Calculated properties

At the DFT-r2SCAN level, W4Pt (R-3m) shows a mean density of states in a window of roughly ±0.2 eV centred on EF of 0.887 states/eV per atom, a Drude plasma energy ħω_p averaged over directions of 4.643 eV, an ab-plane unscreened plasma frequency of 4.156 eV, a Drude plasma energy ħω_p along the c axis of 5.489 eV, a bulk resistivity × MFP, directional mean of 10.62 10⁻¹⁶ Ω m² and a ρλ perpendicular to the c-axis of 13.29 10⁻¹⁶ Ω m².
At the MACE-MPA-0 (machine-learned potential) level, NiAg5 (Cmmm) shows an average volume per atom of 16.8 Å³ per atom.
According to DFT-HSE06, WCo (Pmma) has a theoretical band gap of 0.00 eV.
According to DFT-HSE06, SnPbGe4 (Imm2) (+6.75% shear strain between [010] and [100]) has a theoretical band gap of 0.00 eV.
At the r2SCAN+D3(BJ) level, SbAsS3 (Pmn21) shows a ρ of 4.151 g/cc, an average nearest-neighbour interatomic distance of 2.382 Å, a cell length a of 3.684 Å, a lattice parameter b of 11.35 Å, a cell parameter along the c axis of 11.21 Å and a mean distance between the As site and its first-shell neighbors of 2.750 Å. Measurements on SbAsS3 (getchellite, P21/c) find a density of 3.92 g/cm³.
At the rMS-RPBEl level, Ti2ZnSn (P4/mmm) shows a formation energy of -0.23 eV atom⁻¹.
According to DFT-PBEsol, BaSn2F6 (Immm) has an average volume per atom of 17.2 Å³ per atom.
At the PBEsol+D3(BJ) level, BeCd3Se2Te2 (Fmm2) (remark: doubtful) shows a direction-averaged optical dielectric constant of 8.387 and an isotropically averaged refractive index n(λ → ∞) of 2.896.
According to mBJ, Ga3P2Sb (I-4m2) (+2.4% biaxial strain parallel to (001)) has a theoretical smallest valence-to-conduction band gap at the same k-point of 1.196 eV. Experimentally, Ga3P2Sb (alloy, F-43m) has a band gap of 1.7 eV (film, spectroscopic ellipsometry).
At the rigid-ion Morse (force field) level, CaO (burnt lime) (P63/mmc) shows an E − E_rocksalt of 170.9 meV per atom.
At the DFT (LDA) level, In2SeCl4 (I4/mmm) shows a formation energy of -0.67 eV atom⁻¹.
According to DFT-r2SCAN, Ag4Sn2Se3STe2 (P1) has an average volume per atom of 29.1 Å³ per atom.